Calculated properties

We ran revPBE on a (111) thin film of CaCd3 (about 13 Å thick, with La for the outermost Ca) (remark: doubtful) and found that its near-Fermi-level density of states (DOS, window half-width ≈ 0.2 eV) is 0.691 states/eV per atom.

When a (001) slab of rock-salt ZrN (space group Fm-3m) (11.4 Å film) is calculated with optB88-vdW, the near-Fermi-level density of states (DOS, window half-width ≈ 0.2 eV) is 0.349 states/eV per atom.

We ran GGA-PBEsol on TaNbN2 (space group P-6m2) and found that its near-Fermi-level density of states (DOS, window half-width ≈ 0.2 eV) is 0.077 states/eV per atom, its Hill shear modulus is 243.8 GPa, its E_Hill is 594.3 GPa, its elastic stiffness constant C11 is 642.0 GPa, its elastic stiffness constant C12 is 219.9 GPa and its elastic stiffness constant C13 is 155.3 GPa.

We ran GGA-PBEsol on the (10-10) surface of Zr3C2N (space group P6322) (4.9 Å film) and found that its near-Fermi-level density of states (DOS, window half-width ≈ 0.2 eV) is 0.589 states/eV per atom.

We ran optB86b-vdW on a (010) thin film of CoFe (about 8 Å thick ({110} on the underlying cubic axes), with Mn for the outermost Fe) and found that its near-Fermi-level density of states (DOS, window half-width ≈ 0.2 eV) is 1.044 states/eV per atom, its near-E_F spin polarization is -27.92 % and its maximum local spin moment is 3.166 μB.

We ran GGA-PBE on a (010) thin film of FeB4 (about 8 Å thick) (remark: doubtful) and found that its near-Fermi-level density of states (DOS, window half-width ≈ 0.2 eV) is 0.365 states/eV per atom.

We ran GGA-PBEsol on a (10-10) slab of MoC (space group P63/mmc) (5.0 Å film) and found that its near-Fermi-level density of states (DOS, window half-width ≈ 0.2 eV) is 0.730 states/eV per atom.

When a (100) slab of ordered Hf0.5Zr0.5As2 (space group Pmn21) (7.3 Å film) is calculated with vdW-DF-C09 (remark: doubtful), the near-Fermi-level density of states (DOS, window half-width ≈ 0.2 eV) is 0.213 states/eV per atom.

When a (001) slab of TiGeSi (space group C2/c) (8.7 Å film) is calculated with PW91, the near-Fermi-level density of states (DOS, window half-width ≈ 0.2 eV) is 0.777 states/eV per atom.

When hexagonal HfB2 is calculated with r²SCAN, the near-Fermi-level density of states (DOS, window half-width ≈ 0.2 eV) is 0.093 states/eV per atom.

Measurements on Fe0.6Ni0.4 (alloy, Fm-3m) find an ordered moment of 2.44 μB (polycrystal, for Fe, 298 K, disordered, neutron scattering). When Fe3Ni2 (space group C2/m) is calculated with GGA-PBE, the near-Fermi-level density of states (DOS, window half-width ≈ 0.2 eV) is 0.835 states/eV per atom, the near-E_F spin polarization is -50.14 % and the maximum local spin moment is 2.621 μB.

We ran GGA-PBEsol on a (110) slab of Li2AgPb (space group F-43m) (9.4 Å film) and found that its near-Fermi-level density of states (DOS, window half-width ≈ 0.2 eV) is 0.386 states/eV per atom.

When a (010) slab of Si3CSn2 (space group Imm2) (11.8 Å film) is calculated with vdW-DF-cx (remark: doubtful), the near-Fermi-level density of states (DOS, window half-width ≈ 0.2 eV) is 0.224 states/eV per atom.

We ran r²SCAN on a (110) film of Li (about 7 Å thick, with Ca for the outermost Li) and found that its near-Fermi-level density of states (DOS, window half-width ≈ 0.2 eV) is 1.392 states/eV per atom.

When a (100) slab of HfCoNiSi2 (space group I-4m2) (7.4 Å film) is calculated with GGA-PBEsol (remark: doubtful: the cells may differ in a second way, such as a distortion that only some of them made, so their differences needn't come from the stated change), the near-Fermi-level density of states (DOS, window half-width ≈ 0.2 eV) is 0.748 states/eV per atom.

When a (111) thin film of Cu (about 10 Å thick, with Sb for the outermost Cu) is calculated with GGA-PBE, the near-Fermi-level density of states (DOS, window half-width ≈ 0.2 eV) is 0.350 states/eV per atom.

When PbCrO4 (space group Cmmm) is calculated with GGA-PBEsol, the near-Fermi-level density of states (DOS, window half-width ≈ 0.2 eV) is 0.414 states/eV per atom, the near-E_F spin polarization is 97.04 % and the maximum local spin moment is 1.672 μB.

When a (111) slab of 3C-Ag (16.4 Å film) is calculated with SCC-DFTB (tight binding), the near-Fermi-level density of states (DOS, window half-width ≈ 0.2 eV) is 0.336 states/eV per atom.

When a (010) slab of PtNiSi2 (space group Pmn21) (5.4 Å film) is calculated with PW91, the near-Fermi-level density of states (DOS, window half-width ≈ 0.2 eV) is 0.636 states/eV per atom.

When PtNiGeSi (space group Pmn21) is calculated with GGA-PBE, the near-Fermi-level density of states (DOS, window half-width ≈ 0.2 eV) is 0.265 states/eV per atom.

When Ti3NbCN3 (space group R3m) is calculated with r²SCAN, the near-Fermi-level density of states (DOS, window half-width ≈ 0.2 eV) is 0.363 states/eV per atom.

When the (10-10) surface of MnPdGe (space group P-62m) (4.1 Å film) is calculated with GGA-PBEsol, the near-Fermi-level density of states (DOS, window half-width ≈ 0.2 eV) is 0.568 states/eV per atom, the near-E_F spin polarization is -33.42 % and the maximum local spin moment is 3.755 μB.

When PtAuSn8 (space group C222) is calculated with r²SCAN (remark: doubtful), the near-Fermi-level density of states (DOS, window half-width ≈ 0.2 eV) is 0.387 states/eV per atom.

We ran LDA (VWN) on the (0001) surface of Ru3Ga (space group P63/mmc) (6.5 Å film) and found that its near-Fermi-level density of states (DOS, window half-width ≈ 0.2 eV) is 1.267 states/eV per atom.

Experiment gives Co (cubic close-packed (fcc), nanocrystalline, Fm-3m) an ordered moment of 1.8 μB (film, 21.6 nm, for Co, 300 K, SQUID magnetometry). When Co (space group Fm-3m) is calculated with DFT-LDA, the near-Fermi-level density of states (DOS, window half-width ≈ 0.2 eV) is 1.228 states/eV per atom, the average v_F is 3.532 10⁵ m/s, the near-E_F spin polarization is -63.68 % and the maximum local spin moment is 1.569 μB.

We ran GGA-PBEsol on Hf3C2N (space group I4/mmm) and found that its near-Fermi-level density of states (DOS, window half-width ≈ 0.2 eV) is 0.196 states/eV per atom, its Hill shear modulus is 205.7 GPa, its E_Hill is 491.5 GPa, its elastic stiffness constant C11 is 530.5 GPa, its elastic stiffness constant C12 is 163.5 GPa and its elastic stiffness constant C13 is 110.9 GPa.

When a (110) slab of body-centered cubic Nb (9.4 Å film) is calculated with WC, the near-Fermi-level density of states (DOS, window half-width ≈ 0.2 eV) is 1.344 states/eV per atom.

We ran vdW-DF-cx on the (11-20) surface of PdNi2 (space group P-3m1) (6.6 Å film) and found that its near-Fermi-level density of states (DOS, window half-width ≈ 0.2 eV) is 1.877 states/eV per atom, its near-E_F spin polarization is -76.05 % and its maximum local spin moment is 0.838 μB.

We ran GGA-PBE on the (001) surface of RhNi2Al3 (space group C2/m) (12.4 Å film) and found that its near-Fermi-level density of states (DOS, window half-width ≈ 0.2 eV) is 0.524 states/eV per atom.

When AuAgSn2 (space group P-3m1) is calculated with DFT-LDA, the near-Fermi-level density of states (DOS, window half-width ≈ 0.2 eV) is 0.347 states/eV per atom and the average v_F is 10.86 10⁵ m/s.

When a (100) film of LaCoSi (about 8 Å thick (on the ordered crystal's own axes), with Ga for the outermost Si) is calculated with DFT-LDA, the near-Fermi-level density of states (DOS, window half-width ≈ 0.2 eV) is 0.822 states/eV per atom.

When a (110) slab of TiNbRu2 (space group Fm-3m) (4.4 Å film) is calculated with r²SCAN (remark: doubtful), the near-Fermi-level density of states (DOS, window half-width ≈ 0.2 eV) is 0.809 states/eV per atom.